Calculated properties

Calculations on a trigonal tellurium(0001) slab (space group No. 152) (15.9 Å thick) with PBEsol yield a work function of 4.45 eV. In experiments on Te (P3121), the work function is 4.7 eV (polycrystal, preferred literature value).

With r²SCAN, we obtain for Mo_Cd in tetragonal CdAs₂ (cadmium diarsenide) (space group No. 98) (1/16 substitution) a substitution energy of 2.59 eV.

With r2SCAN+SOC, we obtain for Vac_Ag⁰ (site 1 of 3) in monoclinic Ag₅Ba₆Ga (space group No. 12) (24 atoms/cell) a density of states within about 0.4 eV of the Fermi level of 0.791 states/eV per atom.

With PET-OMat-S (machine-learned potential), we obtain for Ir2Co3 (space group I4/mmm) a lowest optical phonon at the zone centre (negative if imaginary) of 114.8 cm⁻¹.

Calculations on Sb substituting for S (4-fold site) in TiVS3 (space group P21/m) (1 in 18) with PBEsol (remark: doubtful: it relaxed to a cell whose proportions differ from the given one's by over 8%) yield a substitution energy of 2.38 eV.

Calculations on hexagonal Fe₆Si₆Y (space group No. 191) with r2SCAN+rVV10 (remark: doubtful: it includes the strain energy of another functional's geometry) yield a formation energy of -0.36 eV/atom.

With PBEsol, we obtain for a monoclinic Cl₂CoS₂(001) slab (space group No. 12) (20.9 Å thick) a work function of 5.79 eV.

With TM, we obtain for Se_P (next to 1 Al and 3 Ga) in monoclinic ordered Ga₀.₈Al₀.₂P₀.₄Sb₀.₆ (space group No. 8) (1/6 substitution) (remark: doubtful) a net spin moment of the cell of 0.371 μB and a largest spin moment on one atom of 0.036 μB.

With HSE06, we obtain for Ru_Mn⁰ in trigonal C₆Mn₂N₆Ru (space group No. 162) (30 atoms/cell) a calculated widest gap near the Fermi level of 3.045 eV, a calculated gap between filled and empty levels of 3.045 eV, a net spin moment of the cell of 5 μB and a largest spin moment on one atom of 4.623 μB.

Calculations on a rhombohedral Pt₄Rh(0001) slab (space group No. 166) (11.2 Å thick) with HSE06 yield a work function of 5.76 eV.

Calculations on monoclinic ordered HfNiSi₁.₂₅Ge₀.₇₅ (space group No. 8) with HSE06 yield a volume of 14.8 Å³/atom.

Calculations on a neutral V vacancy (15-fold site) in V3C (space group Pmmn) (32-atom cell) with r2SCAN+D3(BJ)-ATM yield a density of states within about 0.4 eV of the Fermi level of 0.655 states/eV per atom.

Calculations on trigonal ordered Sn₀.₄₃₇₅Ge₀.₃₇₅Si₀.₁₈₇₅ (space group No. 156) with HSE06 yield a density of states within about 0.4 eV of the Fermi level of 0.094 states/eV per atom.

With optB88-vdW, we obtain for a (100) surface slab of CaGaSiZn₂ (approximately 8 Å thick, indexed in the unit cell of the ordered structure) a work function of 3.79 eV.

Calculations on hexagonal As₂Ba₃BiNa₃ (space group No. 189) with PET-OMat-S (machine-learned potential) (remark: without LO-TO splitting) yield a highest zone-center phonon of 174 cm-1.

With optB88-vdW, we obtain for a (11-20)-oriented surface of rhombohedral NiTe (nickel(II) telluride) (space group No. 160) (20.7 Å thick) a work function of 4.68 eV.

Calculations on AlB2-type tantalum diboride with r²SCAN yield a volume of 9.1 Å³/atom. In experiments on TaB2 (P6/mmm), the volume is 8.98 Å³/atom (diffraction).

Calculations on Al_Sb⁰ in orthorhombic AlIn₅P₄Sb₂ (space group No. 25) (24-atom supercell, elemental reference states) with PET-OMat-S (machine-learned potential) yield a formation energy of 1.64 eV.

Calculations on hexagonal AuCu₅ (space group No. 189) with r²SCAN yield a formation energy of 0.00 eV/atom.

Calculations on As_Te (site 3 of 3) in a sheet of HfSe₃Te₃Zr₂ (1/9 substitution) with r2SCAN+SOC yield a density of states within about 0.4 eV of the Fermi level of 0.145 states/eV per atom.

With PBEsol, we obtain for a tetragonal Cu₈Ti(110) slab (space group No. 139) (10.9 Å thick) a work function of 4.59 eV.

With BEEF-vdW, we obtain for chalcopyrite zinc silicon phosphide a calculated widest gap near the Fermi level of 1.554 eV and a calculated gap between filled and empty levels of 1.554 eV. Experiment gives it a band gap of 2.1 eV (chalcopyrite).

Calculations on Ca4PdO6 (space group R-3c) with evGW@r2SCAN yield a calculated widest gap near the Fermi level of 4.516 eV and a calculated gap between filled and empty levels of 4.516 eV.

With optB86b-vdW, we obtain for a tetragonal ordered MgSe₀.₅Te₀.₅(110) slab (space group No. 122) (13.1 Å thick) an ionization potential of 6.04 eV.

Calculations on Laᵢ⁰ in tetragonal La₅SnZn₂ (space group No. 140) (32 atoms/cell) with AM05 yield a density of states within about 0.4 eV of the Fermi level of 1.089 states/eV per atom.

With PBEsol, we obtain for hexagonal SiSrZn (space group No. 194) a volume of 23.1 Å³/atom.

With r2SCAN+SOC, we obtain for the (100) surface of Nb6WRh (space group I4/mmm) (6.8 Å film) (remark: doubtful: it includes the strain energy of another functional's geometry) a surface energy of 2.53 J/m2.

With optB88-vdW, we obtain for cubic Hf₂RhRu (space group No. 225) a density of states within about 0.4 eV of the Fermi level of 0.743 states/eV per atom.

Calculations on monoclinic Br₃NbSe (space group No. 13) with HSE06+D3(BJ) yield a calculated widest gap near the Fermi level of 1.689 eV and a calculated gap between filled and empty levels of 1.689 eV.

Calculations on a tetragonal Ni₈Ti(101) slab (space group No. 139) (12.7 Å thick) with r²SCAN yield a density of states within about 0.2 eV of the Fermi level of 0.979 states/eV per atom, a spin polarisation near the Fermi level of -57.02 % and a largest spin moment on one atom of 0.744 μB.

With HSE06, we obtain for Cd_Ag in monoclinic Ag₂SSe₂Sn (space group No. 8) (1/12 substitution) a calculated widest gap near the Fermi level of 0.650 eV and a calculated gap between filled and empty levels of 0.000 eV.

Calculations on Vac_Au⁰ in tetragonal AuCuIn₄ (space group No. 123) (24 atoms/cell) with HSE06 yield a density of states within about 0.4 eV of the Fermi level of 0.310 states/eV per atom.